First-principles data

Calculations on Au2Cu [P-3m1] (+1.5% biaxial strain in the (0001) plane) with r²SCAN+D4 yield a calculated band gap of 0.0 eV.
With WC, we obtain for corundum-type titanium sesquioxide [R-3c, No. 167] (+3% isotropic strain within the (0001) plane) (remark: doubtful) a density of states within about 0.2 eV of the Fermi level of 0.318 states/eV per atom.
Calculations on Cu2BrI [R3m, No. 160] with PET-OMat-S (machine-learned potential) yield a lowest optical phonon at the zone centre (negative if imaginary) of 28.74 cm⁻¹.
Calculations on MoCoNi2 [Pmmm, No. 47] (with the lattice vectors of MnCoNi2) with rev-vdW-DF2 yield a net moment of 0.0 μB per atom.
With MACE-MPA-0 (machine-learned potential), we obtain for baddeleyite (zirconium oxide) (-1% uniaxial strain parallel to [001]) a volume of 12 Å³ per atom. In experiments on unstrained ZrO2 (P21/c), the volume is 11.73 Å³/atom (298 K, diffraction).
Calculations on a two-dimensional structure of GeBiSbTe4 (uniaxially strained in-plane by -1%, normal to a shortest lattice vector) with PBEsol (remark: doubtful) yield an ionization potential of 5.2 eV.
With SevenNet-0 (machine-learned potential), we obtain for NaAuCl2 [P4/mmm] a lowest optical phonon at the zone centre (negative if imaginary) of 35.77 cm⁻¹.
Calculations on BaLaMn2Sb4 [I4mm, No. 107] with SevenNet-0 (machine-learned potential) (remark: without LO-TO splitting) yield a top optical phonon of 155 cm⁻¹.
With PBEsol, we obtain for GeSiC [Imm2, No. 44] a longest distance from C to its first shell of neighbours of 2.036 Å.
Calculations on Au2O3I [R-3m, No. 166] with PBE (remark: doubtful: it includes the strain energy of another functional's geometry) yield an energy of formation of 0.2 eV per atom.
Calculations on Si5P6O25 [R-3, No. 148] (+3.6% isotropic strain within the (0001) plane) with PBE yield a volume of 13 Å³ per atom.
With LDA, we obtain for Si3GeO8 [Pmmm] (+1% uniaxial strain along [100]) a mean electron mass of 0.49 electron masses.
With PBE, we obtain for CoFe [P-6m2, No. 187] (remark: doubtful: a missing or small moment may come from starting with too little spin, or none) a resistivity times mean free path, ρλ (in the basal plane) of 4.253 10⁻¹⁶ Ω m² and a resistivity times mean free path, ρλ (along c) of 4.131 10⁻¹⁶ Ω m².
Calculations on Nb2WTiO8 [Pm, No. 6] with r²SCAN+rVV10 yield a density of states within about 0.4 eV of the Fermi level of 0.446 states/eV per atom.
Calculations on Mg3CdSe2Te2 [Pmmm, No. 47] with PET-OMat-S (machine-learned potential) yield a lowest optical phonon at the zone centre (negative if imaginary) of -30.64 cm⁻¹.
Calculations on CaSrHf2O6 [Amm2, No. 38] with SevenNet-l3i5 (machine-learned potential) (remark: without LO-TO splitting) yield a top optical phonon of 757 cm⁻¹.
Calculations on Cs4TiSnI12 [R-3m, No. 166] with PBEsol (remark: doubtful: it includes the strain energy of another functional's geometry) yield an energy of formation of -1.2 eV per atom.
Calculations on HgZnSe2 [P3m1] (P3m1 order with 38% unlike pairs) with PET-OMAD-S+D3(BJ) (machine-learned potential) yield an elastic Debye temperature of 184.2 K.
Calculations on SrCu2O3 [Cmmm, No. 65] (4.5 GPa) with PET-OMat-S (machine-learned potential) yield a volume of 13 Å³ per atom.
With PBE, we obtain for nickel a lattice constant a of 3.518 Å, a density of 8.952 g/cm³ and a mean distance to the nearest neighbour of 2.488 Å. In experiments on it, a = 3.52 Å (fcc, 298 K) and the density is 8.9 g/cm³ (fibre).
Calculations on Bi3AlO6 [R3, No. 146] with LDA yield a volume of 14 Å³ per atom.
Calculations on Li3Zr2Ir3B [R3m] (-2.25% uniaxial strain along [0001]) with PBEsol yield a mean transverse strain of 0.621 %.
With PET-OMat-S (machine-learned potential), we obtain for YSc2In2N5 [R3m, No. 160] a shear modulus (Hill average) of 104.6 GPa, a Young's modulus (Hill average) of 260.1 GPa, an elastic constant C11 of 328.2 GPa, an elastic constant C12 of 100.1 GPa, an elastic constant C13 of 83.67 GPa and an elastic constant C33 of 330.4 GPa.
With AM05, we obtain for CsCl-type MgPd [Pm-3m] a volume of 16 Å³ per atom. Experiment gives it a volume of 15.78 Å³/atom (diffraction).